First-principles data

Compound & Symmetry & System & experiment & Method & Result \\
\hline
SnAu₂BaS₄ & I222 & - & - & strained cells' levels (r2SCAN, without spin-orbit coupling) & deformation potential Ξ of the conduction band 1.7 eV \\
AlIn₃P₄ & P-43m & - & AlIn3P4 (alloy, P63mc): band gap 2.05 eV (nanostructure, 300 K, cathodoluminescence) & G0W0 with spin-orbit coupling & calculated E_gap 2.15 eV \\
Ga₆TiLi(113) & P4/mmm & - & - & r2SCAN & WF 4.24 eV \\
CrRb₂O₄ & Pnma & - & formation enthalpy -338 kcal/mol, or -2.094 eV/atom (298 K) & r2SCAN & heat of formation -2.15 eV per atom \\
RhPd₂Te₂(010) & Ibam & - & - & r2SCAN+rVV10 & WF 4.51 eV \\
PdBa₂Ge₃ & Fmmm & - & - & r2SCAN & blueshift of the highest-frequency Raman-active mode under 1% linear compression 12.1 1/cm \\
PdAl & P213 & - & - & r2SCAN & shear modulus 73 GPa; E-modulus 191 GPa \\
Ti4AlC3 & P63/mmc & - & - & r2SCAN & electrical resistivity of a square nanowire 8 nm wide at 300 K (r2SCAN, with any SOC correction) 29.0 micro-ohm cm; Drude momentum relaxation time of electrons at 300 K in r2SCAN, with any spin-orbit coupling correction included 33.0 fs; r2SCAN Ziman electron-phonon resistivity at 77 K, SOC-corrected where applicable 0.98 micro-ohm cm; Drude plasma energy at the r2SCAN level, with any correction for the spin-orbit interaction 2.98 eV; d ln ρe-ph/dT at T = 300 K (r2SCAN, SOC-corrected where applicable) 0.464 % per K; resistivity anisotropy ρ_max/ρ_min (r2SCAN, with any spin-orbit correction) 4.60 \\
Sc₄Ba₃O₉ & R-3c & - & - & r2SCAN & heat of formation -3.52 eV per atom \\
zinc-blende InSb & F-43m & - & band gap 0.18 eV (zincblende, 298 K) & HSE06 & calculated Eg (direct) 0.26 eV \\
Sn₂InNi₃(30-31) & P6/mmm & treated as non-magnetic & - & r2SCAN & WF 4.53 eV \\
KBa4Sb3O & I4/mcm & - & - & r2SCAN with the gap of HSE06, with independent particles & largest principal refractive index in the long-wavelength limit 2.68; single-oscillator energy E0 3.9 eV \\